First-principles data

* Au2In2O3Se3 (C2): GGA-PBE formation energy -0.46 eV/atom
* SnSi4C5 (I-4m2), +3.6% shear strain between [100] and [001]: GFN1-xTB (tight binding) hole mass (harmonic mean over directions) 0.820 m_e, energy relative to the unstrained cell 6.702 meV/atom, shear stress 5.124 GPa
* YTe (yttrium monotelluride) (Fm-3m), at the lattice parameters of LaTe: PBEsol+SOC density of states within about 0.2 eV of the Fermi level 0.736 states/eV per atom, mean Fermi velocity 6.333 10⁵ m/s
* MoWTe4 (C2/m), [010] axis strained uniaxially by -0.75%: AM05 computed smallest direct gap 0.911 eV
* Zr2PbBaO6 (Amm2): PET-OMAD-S (machine-learned potential) volume 14.6 Å³/atom
* α-lead(II) oxide, (001) in-plane biaxial strain of -1.5%: HSE06@PBE computed smallest direct gap 3.218 eV [experimental value: unstrained PbO (P4/nmm): smallest direct gap = 2.84 eV (300 K, optical absorption)]
* Nb2Co12P7 (P-6): GGA-PBE magnetic moment 0.35 μB/atom
* cubic perovskite strontium titanate: GGA-PBEsol (remark: doubtful) lowest optical phonon at the zone centre (negative if imaginary) -70.00 cm⁻¹
* rutile NiF2 (P42/mnm), +2.4% biaxial strain in the (001) plane: GGA-PBEsol lattice constant a 4.748 Å, lattice constant c 2.977 Å, density 4.784 g/cm³, mean distance to the nearest neighbour 1.999 Å, shortest distance from Ni to its first shell of neighbours 1.999 Å, longest distance from Ni to its first shell of neighbours 2.023 Å [experimental value: unstrained NiF2 (tetragonal, P42/mnm): a = 4.651, c = 3.084 Å, density = 4.7 g/cm³]
* VNiAs2 (Pmn21), [100] axis strained uniaxially by +1.6%: CHGNet 0.3.0 (machine-learned potential) (remark: doubtful: it relaxed to a cell whose proportions differ from the given one's by over 8%) energy relative to the unstrained cell 0.004 meV/atom, uniaxial stress, positive in tension 0.227 GPa
* InGa2As3 (P3m1): GGA-PBE bulk modulus 55 GPa
* rutile titanium dioxide, [001] axis strained uniaxially by -1.2%: PET-OMAD-S (machine-learned potential) energy relative to the unstrained cell 1.749 meV/atom, uniaxial stress, positive in tension -4.471 GPa
* ZnMgO2 (Cm): HSE06@PBE computed smallest direct gap 3.592 eV [experimental value: ZnMgO2 (alloy, P63mc): band gap = 4.5 eV (film)]
* AlIn2Sb3 (I-4m2): r²SCAN elastic constant C33 71.92 GPa, elastic constant C44 32.15 GPa, Poisson's ratio (Hill average) 0.281, Vickers hardness (empirical estimate) 3.821 GPa, longitudinal speed of sound in a polycrystal 4.002 km/s, transverse speed of sound in a polycrystal 2.209 km/s
* Bi2Sr3O8 (R-3m): r²SCAN formation energy -1.89 eV/atom
* TaC (F-43m): GGA-PBEsol density of states within about 0.2 eV of the Fermi level 0.363 states/eV per atom, mean Fermi velocity 6.902 10⁵ m/s
* Mn4Co3CdO12 (Im-3): PBE+U largest spin moment on one atom 3.740 μB
* AlN (F-43m), +1.5% uniaxial strain along [111], other dimensions held: GGA-PBE static dielectric constant 8.6 [experimental value: AlN (F-43m): static permittivity = 8.07 (film, from the ellipsometric dielectric function)]
* Mg4GeSiO8 (P3m1), [0001] axis strained uniaxially by +0.8%: GLLB-SC hole mass (harmonic mean over directions) 6.372 m_e
* Pt2AgNi (P4/mmm): MACE-MPA-0 (machine-learned potential) shear modulus (Hill average) 60.91 GPa, Young's modulus (Hill average) 163.6 GPa, elastic constant C11 225.7 GPa, elastic constant C12 160.2 GPa, elastic constant C13 141.0 GPa, elastic constant C33 223.8 GPa
* PbSn (Fm-3m), at the lattice parameters of SnSb: GGA-PBE density of states within about 0.2 eV of the Fermi level 0.548 states/eV per atom, elastic constant C11 130.2 GPa, elastic constant C12 21.06 GPa, elastic constant C44 -0.32 GPa
* PtSe2 (platinum diselenide), sheet, +1.2% in-plane uniaxial strain perpendicular to the shortest lattice vector: HSE06 computed band gap 1.94 eV
* In9ScLa2 (P-3m1), (0001) plane strained biaxially by +3%, remaining dimensions unchanged: WC density of states within about 0.4 eV of the Fermi level 0.514 states/eV per atom
* rock-salt scandium nitride, +3% [001] uniaxial strain, lateral dimensions fixed: AM05 energy relative to the unstrained cell 11.48 meV/atom, uniaxial stress, positive in tension 10.46 GPa
* 51R-silicon carbide (R3m), (0001) in-plane biaxial strain of +3%: GGA-PBE volume 11.1 Å³/atom [experimental value: unstrained SiC (51-layer polytype, R3m): volume = 10.34 Å³/atom (diffraction)]
* Bi4CrMo (C2), [001] axis strained uniaxially by +3%: GGA-PBEsol volume 25.6 Å³/atom
* Zr3TiO8 (Amm2): GGA-PBE volume 11.3 Å³/atom
* Sc2TiLa3O9 (Cmmm): LAK magnetic moment 0.06 μB/atom
* AuZn2Ga2 (Ccc2), -1.5% biaxial strain in the (010) plane: GGA-PBE (remark: doubtful) mean in-plane stress, positive in tension -1.079 GPa
* CdZn5S6 (P3m1), -1.5% biaxial strain in the (0001) plane: Stillinger-Weber (force field) volume 20.2 Å³/atom
* PtSiCSn (P3m1), (0001) in-plane biaxial strain of +1.5%: optB88-vdW density of states within about 0.2 eV of the Fermi level 0.423 states/eV per atom, energy relative to the unstrained cell 3.864 meV/atom, mean in-plane stress, positive in tension 1.801 GPa
* In6P3As2Sb (P-4m2), sheared by +1.5% between the [100] and [001] axes: SevenNet-l3i5 (machine-learned potential) energy relative to the unstrained cell 0.590 meV/atom, shear stress 0.433 GPa